Within GGA-PBE, Heusler Co$_2$FeGe (space group No. 225) (under 10 GPa) is found to have a V/N of 11.2 Å³ per atom.
Within SevenNet-0 (machine-learned potential), Ru$_2$SnBaO$_6$ (space group No. 44) is found to have a V/N of 13.3 Å³ per atom.
Within GGA-PBEsol, SnSi$_3$Ge$_4$ (space group No. 8) (-0.75% equibiaxial strain in (100)) is found to have a V/N of 22.6 Å³ per atom.
Within PBE+D3(BJ), Sn$_3$S$_5$Se (space group No. 156) (+1.5% uniaxial strain parallel to [0001]) is found to have a V/N of 23.2 Å³ per atom.
Sn$_3$Ge$_8$Si$_3$ (space group No. 8) (+1.5% uniaxial strain parallel to [001]) was studied in GGA-PBE, where its V/N equals 25.6 Å³ per atom.
Within revPBE+D3(BJ), Cd3Hg2S4Se (space group R3m) is found to have a V/N of 26.0 Å³ per atom.
Within DFT-LDA, ScInAl₂As₄ (space group P3m1, #156) is found to have a V/N of 24.8 Å³ per atom.
Within rev-vdW-DF2, ZnPbSe$_2$ (space group No. 187) (under 2 GPa) is found to have a V/N of 28.7 Å³ per atom.
HfZr2NbO8 (space group I-4) was studied in GGA-PBEsol, where its V/N equals 10.9 Å³ per atom.
Within PET-OMat-S (machine-learned potential), Co$_{12}$W$_2$TaTi (space group No. 38) (+1.5% equibiaxial strain in (001)) is found to have a V/N of 11.9 Å³ per atom.
Within SevenNet-l3i5+D3(BJ) (machine-learned potential), Mg3HgF8 (space group Pmmm) is found to have a V/N of 12.7 Å³ per atom.
Within PET-MAD-S 1.6 (machine-learned potential), SnAg$_8$Se$_6$ (space group No. 31) (-1.5% equibiaxial strain in (001)) is found to have a V/N of 23.1 Å³ per atom. When unstrained SnAg8Se6 (Pmn21) is measured, the volume is 22.80 Å³/atom (diffraction).
Within GGA-PBE, Ga$_8$Sb$_7$As (space group No. 216) is found to have a V/N of 29.2 Å³ per atom.
Within PBE+D3(BJ), 2H-WSe$_2$ (-1.2% equibiaxial strain in (0001)) is found to have a V/N of 19.5 Å³ per atom. Experimentally, unstrained WSe2 (P63/mmc) has a volume of 20.15 Å³/atom (diffraction).
Within GFN1-xTB (tight binding), B2NP (space group Pmm2) (at 1 GPa) is found to have a V/N of 11.9 Å³ per atom.
TaYBa$_2$F$_{12}$ (space group No. 21) was studied in PET-OMat-S (machine-learned potential), where its V/N equals 16.1 Å³ per atom.
rock-salt InTe (under 0.5 GPa) was studied in PET-OMat-S (machine-learned potential), where its V/N equals 30.8 Å³ per atom. When InTe (Fm-3m) at ambient pressure is measured, the volume is 29.22 Å³/atom (diffraction).
AlGaNAs (space group No. 25) was studied in r²SCAN, where its V/N equals 16.0 Å³ per atom.
Within PBE+D3(BJ), W2S3Te (space group P3m1) is found to have a V/N of 18.9 Å³ per atom.
AlCuCo (space group No. 216) was studied in DFT-LDA (remark: doubtful), where its V/N equals 13.2 Å³ per atom.
Within PBEsol+D3(BJ), Ga$_2$InSb$_3$ (space group No. 44) is found to have a V/N of 30.0 Å³ per atom.
PdNiAs (space group No. 189) was studied in GGA-PBEsol, where its V/N equals 13.7 Å³ per atom.
BN (space group No. 187) was studied in DFT-LDA, where its V/N equals 8.5 Å³ per atom. Measurements on BN (F-43m) find a volume of 5.91 Å³/atom (diffraction).
Within GGA-PBEsol, CSi$_9$ (space group No. 119) is found to have a V/N of 17.8 Å³ per atom.